Computed values

Calculations on Mg3HgSe4 (space group Pm) with HSE06+D3(BJ) yield a calculated smallest valence-to-conduction band gap at the same k-point of 2.181 eV.
With LDA, we obtain for Pb4SSe3 (space group Pmm2, No. 25) a calculated smallest valence-to-conduction band gap at the same k-point of 0.233 eV.
Calculations on Zn2HfSiO6 (space group R3) with GW (G0W0 from PBE) yield a calculated smallest valence-to-conduction band gap at the same k-point of 5.504 eV.
Calculations on Cu2InGaO4 (space group P-3m1, No. 164) with PBEsol yield a calculated smallest valence-to-conduction band gap at the same k-point of 0.774 eV.
Calculations on Mg2SiO4 (space group I4/mmm, No. 139) (at a pressure of 2.5 GPa) with GW (G0W0 from PBE) yield a calculated smallest valence-to-conduction band gap at the same k-point of 6.632 eV. Experimentally, Mg2SiO4 (forsterite, Pnma) at ambient pressure has a band gap of 8.7 eV (300 K, normal-incidence specular reflectance).
Calculations on Mg4ZrN4 (space group P-43m, No. 215) (under biaxial strain of +1.5% in the (001) plane, other dimensions fixed) with PBE yield a calculated smallest valence-to-conduction band gap at the same k-point of 2.600 eV.
With HSE06@PBE, we obtain for monoclinic HfO2 (-1% uniaxial deformation along [010]) a calculated smallest valence-to-conduction band gap at the same k-point of 5.919 eV. When unstrained HfO2 (monoclinic, P21/c) is measured, the smallest direct gap is 5.61 eV (powder, 300 K, diffuse reflectance).
With LDA, we obtain for Sc2InGaS6 (space group P-6m2, No. 187) (remark: doubtful: the gap is so narrow that the bands may be crossed or inverted) a calculated smallest valence-to-conduction band gap at the same k-point of 0.144 eV.
Calculations on HfSiC2 (space group R3m, No. 160) with HSE06@PBE yield a calculated smallest valence-to-conduction band gap at the same k-point of 2.114 eV.
With HSE06, we obtain for ZrTiS4 (space group P-3m1) (+1.2% biaxial strain in the (0001) plane) (remark: doubtful: the step to a band edge, which was taken from another method's bands, may not hold here) a calculated smallest valence-to-conduction band gap at the same k-point of 0.991 eV.
With GW (G0W0 from PBE), we obtain for Ga4Te3S (space group P3m1, No. 156) (-2% isotropic strain within the (0001) plane) a calculated smallest valence-to-conduction band gap at the same k-point of 1.019 eV.
With PBEsol, we obtain for Si3C5 (space group P-43m, No. 215) a calculated smallest valence-to-conduction band gap at the same k-point of 1.264 eV.